Computed values

- monoclinic AgLiNa6S4 (C2/m): DFT (PBE) volume 23.7 A^3/atom
- Sr2ScNbO6 (I4/m), +1.5% uniaxial strain along [100]: WC volume 13.1 A^3/atom
- ZnBi2SnO6 (R3): DFT (PBE) effective mass of electrons 1.04 m0
- monoclinic Mn2PI (Cm), -1% uniaxial deformation along [100]: hybrid DFT (HSE06) net spin moment 0.00 μ_B/atom
- orthorhombic AlMo2W (Ama2): LAK volume 15.7 A^3/atom
- Ni3AgAl4 (Cmmm): DFT (PBE) volume 13.3 A^3/atom
- Hf6CN5 (P-3m1), +0.5% uniaxial strain along [1-100]: DFT (r2SCAN) cell parameter a 3.220 Å, cell length c 15.65 Å, mass density 13.66 g/cc, mean nearest-neighbour (NN) spacing 2.256 Å, d_min(Hf–first shell) 2.248 Å, longest Hf–neighbour distance in the first coordination sphere 2.317 Å
- L12 Ni3Fe (Pm-3m): DFT (r2SCAN) volume 10.8 A^3/atom; vs observed: volume 11.14 Å³/atom (diffraction)
- cubic perovskite lanthanum aluminate, -1% uniaxial deformation along [110]: DFT (PBEsol) effective mass of electrons 0.51 m0
- TaW2Mo (Pmmm): DFT (PBEsol) computed energy gap 0.00 eV
- monoclinic Cs4As3Cl3 (Cm): DFT-LDA volume 35.8 A^3/atom
- tetragonal CsP4F13 (I-4): DFT (r2SCAN) volume 17.3 A^3/atom
- cubic PrN (praseodymium nitride) (Fm-3m), +0.5% isotropic strain within the (001) plane: DFT (PBEsol) density of states N(E) averaged over approximately EF ± 0.2 eV 3.421 states/eV per atom, mean Fermi speed 0.611 10⁵ m/s, spin polarization near the Fermi level 93.51 %, maximum local spin moment 1.687 μB, energy relative to the unstrained structure 0.545 meV/atom, average in-plane stress (σxx + σyy)/2 (tensile > 0) 1.412 GPa
- hexagonal CuBa2S3 (P-6): DFT (PBE) mass density 3.380 g/cc, mean nearest-neighbour (NN) spacing 2.506 Å, cell parameter a 7.253 Å, cell length c 4.684 Å, average S-site bond length (first coordination sphere) 2.215 Å
- Sn2PtS4Se2, sheet: PET-MAD-S 1.6 (machine-learned potential) minimum optical phonon frequency ω_min at the Γ point (imaginary modes negative) 55.30 cm⁻¹
- monoclinic ordered Sc0.25Ga0.25Al0.5N (Cm), P = 5 GPa: DFT (PBE) harmonic mean of the directional hole effective masses 2.043 m0
- ScNiAl (Amm2): DFT (PBE) cell parameter a 8.188 Å, unit cell dimension b 5.187 Å, cell length c 8.828 Å
- tetragonal GeSb2Te4 (GST124) (I-4m2): DFT-LDA ΔEf 0.02 eV/atom; vs observed: GeSb2Te4 (phase not stated): formation enthalpy -92 kJ/mol
- tetragonal GaIn2PSb2 (I-4m2), +1% uniaxial deformation along [001]: DFT (r2SCAN) volume 29.9 A^3/atom
- rhombohedral Zn4CdSnO6 (R3): DFT-LDA harmonic mean of the directional hole effective masses 0.645 m0
- orthorhombic Mg3B5C (Amm2): DFT (PBE) volume 9.2 A^3/atom
- cubic La2Zr2O7 (lanthanum zirconate) (Fd-3m), under uniaxial strain of +4.5% in the [001] direction, other dimensions fixed: DFT (PBE) energy relative to the unstrained structure 22.89 meV/atom, uniaxial stress (+ tensile, − compressive) 11.02 GPa
- ZrHfO4 (P-4m2): r²SCANh computed Eg^dir 5.752 eV
- Na2CdSnO4 (P-6m2): DFT (PBE) mass density 4.711 g/cc, mean nearest-neighbour (NN) spacing 2.127 Å, cell parameter a 3.827 Å, cell length c 9.481 Å, avg. NN distance at the Cd site (3 neighbors) 2.209 Å